GaSe (C2/m, no. 12)
functional: HSE06+D3
volume: 23.6 Å³ per atom
expt.: GaSe (P63/mmc): volume 24.24 Å³/atom (diffraction)

RbCrSe2 (R3m, no. 160)
functional: DFT-r2SCAN
volume: 24.9 Å³ per atom

SrRh2Cu3 (Cmmm, no. 65)
functional: DFT-r2SCAN
volume: 16.2 Å³ per atom

Cs3LiF4 (C2/m, no. 12)
functional: DFT-r2SCAN
volume: 22.2 Å³ per atom

Ca5Si2N6 (Cm, no. 8)
functional: DFT-r2SCAN
volume: 14.1 Å³ per atom
expt.: Ca5Si2N6 (C2/m): volume 14.34 Å³/atom (293 K, diffraction)

B2H5Cl (P21/m)
functional: r2SCAN+D4
volume: 11.6 Å³ per atom

MgCu2-type CeAl2
functional: DFT-r2SCAN
volume: 21.2 Å³ per atom
expt.: volume 21.74 Å³/atom (diffraction)

KGaSe2 (I4/mcm, no. 140)
functional: DFT-PBE
volume: 27.5 Å³ per atom

LiWN2 (P63/mmc), no spin
functional: DFT-r2SCAN
volume: 9.6 Å³ per atom

TlMnRhSe3 (R3m)
functional: DFT-r2SCAN
volume: 23.4 Å³ per atom

Mn6Fe3Ga (I4_1md, no. 109)
functional: DFT-r2SCAN
volume: 13.4 Å³ per atom

MnGa2I8 (C2/m)
functional: r2SCAN+U+rVV10
volume: 39.0 Å³ per atom